Calculated properties

Q: What does the Bethe-Salpeter equation for an X-ray absorption spectrum (on r2SCAN's bands) give for HgMoO4 (C2/c) (remark: at one of O's 2 sites)?
A: The X-ray absorption cross section at the first maximum of the oxygen K edge from the Bethe–Salpeter equation is 1.88 Mb.

Q: What does PBE0 give for Ruddlesden–Popper Sr3Ti2O7 (I4/mmm) (remark: without LO-TO splitting)?
A: The highest-frequency Γ mode without LO–TO splitting is 700 cm^-1.

Task: estimate the DFT-r2SCAN result for stannite Cu2ZnGeSe4 (I-42m).
Answer: incompressibility 68 GPa

Experimentally, RbUO3 (Pm-3m) has a volume of 16.15 Å³/atom (diffraction).
Task: estimate the r2SCAN+rVV10 result for RbUO<sub>3</sub> (Pm-3m).
Answer: volume per atom 16.1 A^3/atom

Q: What does DFT-r2SCAN give for Ag<sub>2</sub>CdSiO<sub>4</sub> (I-4)?
A: The crystallographic density D<sub>x</sub> is 6.57 g/cc and the formation energy with respect to competing phases is 79 meV atom⁻¹.

Task: estimate the r2SCAN+U result for Ca<sub>14</sub>CuHgO<sub>16</sub> (Pmmm).
Answer: largest site-resolved magnetic moment 0.64 μ_B, μ<sub>0M</sub> 0.00 T and energy gain of the FM state over the most stable alternative spin configuration -10 meV per magnetic atom

Q: What does DFT-r2SCAN give for KAg<sub>3</sub>Al<sub>2</sub> (Cmcm)?
A: The volume per atom is 22.3 A^3/atom.

Q: What does time-dependent r2SCAN give for Ba<sub>2</sub>PtAl (R3m)?
A: The TDDFT principal electron energy-loss peak position is 24.3 eV.

Task: estimate the the Boltzmann equation for a metal (on r2SCAN's electron-phonon coupling, with PBEsol's spin-orbit correction) result for NiAs-type ScTe (P6<sub>3</sub>/mmc) (spin-orbit: if heavy).
Answer: intrinsic (phonon-limited) resistivity ρ<sub>e</sub>-ph at room temperature (r²SCAN plus SOC correction, if any) 43.62 μΩ·cm, electron-phonon resistivity at room temperature along the direction of highest conductivity 28.00 μΩ·cm, ρ<sub>max</sub>/ρ<sub>min</sub> over crystal directions 2.16, r2SCAN electron mean free path at room temperature, including any spin-orbit correction 4.8 nm, τ<sub>Drude</sub> (300 K, r2SCAN, SOC-corrected where applicable) 11.5 fs and 300 K resistivity of 8-nm-wide square nanowires from r2SCAN, corrected for spin-orbit interaction where applicable 38.3 μΩ·cm

Q: What does DFT-r2SCAN give for InCr<sub>4</sub>S<sub>8</sub> (F-43m)?
A: The 1/α at 30.4 nm (TDDFT) is 82.4 nm, the 1/α at 58.4 nm (TDDFT) is 11.9 nm, the TD-DFT reflectivity R at λ = 30.4 nm is 0.14 %, the TD-DFT reflectivity R at λ = 58.4 nm is 13.6 % and the optical penetration depth at 30.4 nm divided by that at 58.4 nm is 6.9.

Q: What does a calculation of the electrons' pair interaction (RPA screening on LDA's bands) give for Hf<sub>2</sub>NiAl<sub>3</sub> (R-3m)?
A: The electron-electron repulsion parameter μ is 0.33.

Task: estimate the DFT-r2SCAN result for Ga<sub>3</sub>AlN<sub>4</sub> (Pm).
Answer: κ<sub>L</sub> along a at room temperature (BTE, r2SCAN) 126.54 W/(m K), phonon thermal conductivity along b at room temperature from r²SCAN Boltzmann transport calculations 164.85 W/(m K), c-axis κ<sub>lat</sub> at room temperature from first-principles Boltzmann transport (r²SCAN) 132.27 W/(m K), r2SCAN BTE mean free path Λ<sub>50</sub> at 50% thermal conductivity accumulation at room temperature 606.0 nm, isotopically pure average lattice thermal conductivity at room temperature (r2SCAN, BTE) 152.21 W/(m K) and 4ph scattering rate Γ<sub>4ph</sub> normalised by the total rate for heat-carrying modes at room temperature (BTE with r2SCAN force constants) 2.8 %

Q: What does r2SCAN+rVV10 give for the TiFeCoAl (111) surface (F-43m) (NM calculation) (remark: may be polar)?
A: The surface energy σ is 3.71 J m-2.

Q: What does G₀W₀@r2SCAN, before the exciton give for wurtzite LiCl?
A: The calculated fundamental gap from G0W0 without electron–hole interaction is 9.37 eV.

Q: What does r2SCAN, from the Fermi surface give for face-centered cubic Y?
A: The average unscreened plasma frequency is 4.14 eV.

Q: What does DFT-HSE06 give for BaY<sub>2</sub>ZnO<sub>5</sub> (Pnma)?
A: The calculated bandgap energy is 4.71 eV.